Formula  Symmetry  System  observed  Functional  Remark  Result
InBPSb  P3m1  -  -  PET-MAD-S 1.6 (machine-learned potential)  -  heat of formation 0.03 eV per atom
stannite Cu$_2$HgSnSe$_4$  I$\bar{4}$2m  ε_[001] = +1.5%, uniaxial  unstrained Cu2HgSnSe4 (I-42m): volume = 24.25 Å³/atom (diffraction)  PBEsol  -  average volume per atom 24.2 A^3/atom
Tl3AsS3  R3m  at 1.5 GPa  -  GW (G₀W₀@PBEsol)  -  theoretical minimum direct energy gap 0.959 eV
antimony arsenide (SbAs)  R3m  -  -  PBE  doubtful  average DOS within approximately ±0.2 eV of the Fermi level 0.070 states/eV per atom
FeSi-type ruthenium monosilicide  P2$_1$3  -  band gap = 0.31 eV (activated resistivity)  HSE06  doubtful: the step to a band edge, which was taken from another method's bands, may not hold here  theoretical band gap E$_g$ 0.64 eV
InGaBSb3  Cm  -  -  PBE  -  average volume per atom 27.5 A^3/atom
TiCr2Ge6  C222  -3% biaxial strain in the (001) plane  -  BLYP  -  net spin moment 0.23 μB per atom
TiTaC$_2$  P4/mmm  -  -  r2SCAN+rVV10  -  heat of formation -0.97 eV per atom